First-principles data

| crystal | space group | system | method | remark | result | experiment |
|---|---|---|---|---|---|---|
| MgZn2Si3N6 | Cm, no. 8 | - | PBE+D3(BJ) | doubtful | average electronic part of the relative permittivity 5.462 | - |
| MnPtSb | F-43m, no. 216 | (110)-oriented surface, 11.0 Å thick film | r²SCAN+rVV10 | - | WF 4.72 eV | - |
| BiSbSeTe2 | P1, no. 1 | Bi-site Sn (SnBi) (next to 4 Se and 2 Te), 1 of 6 replaced | optB86b-vdW | doubtful: it includes the strain energy of another functional's geometry | ΔE_sub 0.10 eV | - |
| gamma-GaSe | R3m, no. 160 | isolated sheet, 1L | r²SCAN+D3(BJ) | - | electron affinity (EA) 3.49 eV | GaSe (phase not stated): electron affinity 3.35 eV |
| zinc blende FeN | F-43m, no. 216 | (110)-oriented surface, 9.0 Å thick film | r2SCAN | - | WF 5.06 eV | - |
| tetragonal WSi2 | I4/mmm | neutral W vacancy, 27-atom cell | LDA | - | average outward displacement of the defect's nearest neighbors -0.029 Å; max. displacement of host atoms 0.043 Å | - |
| W2GeSi3 | Amm2 | neutral W vacancy (next to 2 Ge and 8 Si), 36-atom cell | PBE | - | average outward displacement of the defect's nearest neighbors -0.055 Å; max. displacement of host atoms 0.169 Å | - |
| C | - | sheet | LDA | doubtful | WF 4.53 eV | - |
| Pt2Mo-type VNi2 | Immm | (110) surface, 10.2 Å film | PBE | - | electronic density of states near the Fermi level (within about 0.2 eV) 0.919 states/eV per atom | - |
| Al2PAs | R3m, no. 160 | (11-20)-oriented surface, 13.8 Å thick film | PET-OMat-S (machine-learned potential) | - | surface energy γ 0.76 J m-2 | - |
| Ba2SnTiO6 | Fm-3m, no. 225 | - | WC | - | harmonic average of the effective mass of holes over crystal directions 1.085 mₑ | - |
| wurtzite MgSe | P6_3mc, no. 186 | - | r²SCAN+D3(BJ) | - | volume per atom 25.7 Å³ per atom | - |
| Mg3NiF8 | P2/m, no. 10 | - | revPBE | - | maximum local spin moment 1.710 μ_B | - |
| 2H-MoTe2 | P63/mmc | sheet, 3 layers | r²SCAN+rVV10 | - | electron affinity (EA) 4.01 eV | MoTe2 (P63/mmc): electron affinity 4.14 eV (film, 5.6 nm, UPS valence edge combined with the Tauc gap) |
| Cu2ZnSnS4 | I-4 | Mn substituting for Cu (site 2 of 2), under -0.8% of biaxial strain in the (001) plane, 25% Mn | HSE06 | doubtful: the moment doesn't fit the electron count, so bands are partly filled on this k-mesh | calculated widest band gap in the vicinity of the Fermi level 0.721 eV; calculated E_gap (HOMO-LUMO) 0.000 eV; total magnetic moment per cell 4.25 μ_B; maximum local spin moment 4.303 μ_B | - |
| Ti2Pt2SiGe | P-4m2 | Co substituting for Pt, 1 in 8 | PET-OMat-S (machine-learned potential) | - | ΔE_sub 0.70 eV | - |